Computed values

| Crystal | Symmetry | System | Theory | Result | lab value |
|---|---|---|---|---|---|
| zinc-blende BeSe | F-43m | +2.4% uniaxial strain along [110] | GW (G₀W₀@PBE) | theoretical electronic band gap 3.6 eV | unstrained BeSe (F-43m): band gap 4.2 eV |
| AuInO₂ | P6₃/mmc, No. 194 | - | GGA-PBEsol | G_VRH 34.28 GPa; E_Hill 94.85 GPa; C11 172.6 GPa; C12 81.18 GPa; C13 114.5 GPa; C33 340.6 GPa | - |
| InAlN₂ | I-42d, No. 122 | - | PET-OMAD-S (machine-learned potential) | bulk elastic modulus 162 GPa | - |
| Li₇Mg | P-6m2, No. 187 | - | PET-OMAD-S (machine-learned potential) | polycrystalline transverse sound velocity 2.193 km s⁻¹; Debye temperature (elastic) 271.1 K | - |
| AgTlSe₂ | I-42d, No. 122 | - | PET-OMAD-S (machine-learned potential) | volume 28 A^3/atom | AgTlSe2 (P-31m): volume 28.01 Å³/atom (diffraction) |
| diamond (carbon) | - | at 6 GPa | GGA-PBE | ν (Hill average) 0.079; longitudinal acoustic velocity (polycrystalline average) 18.11 km s⁻¹; polycrystalline transverse sound velocity 12.25 km s⁻¹; Debye temperature (elastic) 2238 K | C (diamond, 3-layer polytype, Fd-3m) at ambient pressure: Debye temperature 1860 K (calorimetric, fitted where Cm = half of 3R); C (diamond, Fd-3m) at ambient pressure: Poisson's ratio 0.07 (indenter), longitudinal speed of sound 18299 m/s, transverse speed of sound 12.8 km/s |
| hexagonal lanthanum oxysulphide | - | - | PBE+D3(BJ) | harmonic average of the effective mass of holes over crystal directions 1.661 m₀ | - |
| β-dimagnesium silicide | - | +2.4% uniaxial strain along [111], other dimensions held | PET-OMat-S (machine-learned potential) | strain energy 4.387 meV/atom; tension-positive uniaxial stress 2.521 GPa | - |